DFT results

| Compound | Symmetry | Case | Theory | Remark | Result | experiment |
|---|---|---|---|---|---|---|
| TiP-type ZrAs | - | at 2.5 GPa | LDA | - | V/N 19.2 Å³/atom | ZrAs (P63/mmc) at ambient pressure: volume = 20.16 Å³/atom (diffraction) |
| BaSrLaTaO6 | Cm | - | WC | - | computed energy band gap 3.67 eV | - |
| RbSnGaF6 | P1 | - | PET-MAD-S 1.6 (machine-learned potential) | doubtful | V/N 16.1 Å³/atom | - |
| Fe2AlSi | P4/mmm | -3.6% biaxial strain in the (100) plane, other dimensions held | r²SCAN | - | lowest optical phonon frequency at Γ (imaginary shown as negative) 253.3 cm⁻¹ | - |
| Mg7Sn | P-6m2 | - | PBEsol | - | V/N 22.5 Å³/atom | - |
| Mo2N | P-31m | on the lattice of Ta2N | PBEsol | without LO-TO splitting | ω_max(Γ) 527 cm⁻¹ | - |
| Fr2CuAgTiTe4 | C222 | - | PBEsol | doubtful | orientationally averaged electronic relative permittivity εr,∞ 7.351; orientationally averaged refractive index in the long-wavelength limit 2.711 | - |
| BaB2HfO6 | R-3 | - | PET-MAD-S 1.6 (machine-learned potential) | - | V/N 13.0 Å³/atom | BaB2HfO6 (R3c): volume = 13.00 Å³/atom (295 K, diffraction) |
| Zn6S3Se2Te | P3m1 | +1.5% biaxial strain in the (0001) plane, other dimensions held | HSE06 | - | computed energy band gap 1.25 eV | - |
| CsLiHgS2 | I-4m2 | - | DD-r2SCANH | - | computed minimum direct band gap 2.697 eV | - |
| KTlPdClBr3 | Pm | - | HSE06 | - | formation energy -1.15 eV/atom | - |
| Mg3CdHg2S6 | C2/m | - | HLE17 | - | computed minimum direct band gap 2.327 eV | - |
| Zn4AlGa3O10 | Fmm2 | - | r²SCAN | without LO-TO splitting | ω_max(Γ) 792 cm⁻¹ | - |
| Ag2CdGeTeSe3 | Cm | - | PBE0 | - | V/N 28.0 Å³/atom | - |
| NiPtAl4 | P4/mmm | - | SevenNet-0 (machine-learned potential) | - | V/N 16.3 Å³/atom | - |
| Pd4Al3 | Immm | - | optB88-vdW | - | formation energy -0.71 eV/atom | - |